DFT results

Compound; Symmetry; Case; Method; Remark; Calculated energy gap [eV]; measured
Sn2GeSi3N8; Pm; -; GGA-PBEsol; -; 1.92; -
cubic cadmium telluride; F-43m, #216; +1% biaxial strain parallel to (111); HSE; -; 1.34; unstrained CdTe (zincblende, F-43m): band gap 1.56 eV (300 K)
MoWSSe3; P3m1, #156; -; vdW-DF-C09; -; 0.48; -
SiGe; R-3m, #166; -; HSE06@PBE; -; 0.95; Si0.5Ge0.5 (alloy, amorphous): optical gap 1.45 eV (film, hydrogenated a-Si,Ge:H, about 50 at.% Ge, glow discharge, Tauc plot)
Ga2In6Te7S; Amm2, #38; -; GGA-PBEsol; -; 0.00; -
cubic zinc-blende aluminum nitride; -; with the lattice vectors of GaN; LAK; -; 4.20; unstrained AlN (zinc blende, F-43m): band gap 5.34 eV (indirect)
GaIn2Sb2As; Imm2, #44; -; GGA-PBE; -; 0.00; -
Sn2SSe; R-3m; on the lattice of Ge2SSe; HSE; -; 0.00; -
cubic perovskite strontium hafnate; -; -; DFT-LDA; -; 3.75; band gap 6.1 eV (cubic perovskite)
NiPS3; C2/m; -1% biaxial strain in the (001) plane; HSE; -; 2.60; unstrained NiPS3 (monoclinic, C2/m): band gap 1.6 eV (approximate)
ZnHgCdTe3; Imm2, #44; +3% biaxial strain parallel to (001); PBEsol+U; -; 0.18; -
PbSnS2; C2/m; -; HSE; doubtful: the step to a band edge, which was taken from another method's bands, may not hold here; 0.16; PbSnS2 (Pnma): optical gap 1.05 eV
Ta3HfN4; P-6m2, #187; with the lattice vectors of HfZr3N4; SCAN; -; 0.00; -
Cr2AlNbSe6; R3; +0.75% biaxial strain in the (0001) plane; HSE; -; 0.00; -
NaRbSe; F-43m, #216; -; PBE+D3(BJ)+SOC; -; 1.87; -
CuAu-I-type Ga2AsSb; -; -; PBE0; -; 1.17; GaAs0.5Sb0.5 (alloy, F-43m): band gap 0.81 eV
Al2ScLaO6; Imm2, #44; -; GW (G₀W₀@PBE); -; 6.03; -
ZnMg2CdTe4; P-42m, #111; -; HSE06@PBE; -; 2.35; -
NaLi2CuO2; I4mm; +3% biaxial strain in the (001) plane; TASK; -; 3.35; -
cubic strontium ferrate(IV); -; FM state; HSE; -; 0.00; SrFeO3 (Pm-3m): band gap 0.0 eV (film, ellipsometry)
In3Sc2Y3N8; Cm, #8; +3% biaxial strain parallel to (010); DFT-LDA; -; 0.85; -
ZrPtSe2Te2; -; sheet, +1.5% biaxial strain in its plane; WC; -; 0.36; -
Ba2GeTe3; P-3m1, #164; -; GGA-PBEsol; -; 0.55; -
Al2GaBAs4; Pmm2, #25; -; GGA-PBEsol; -; 0.66; -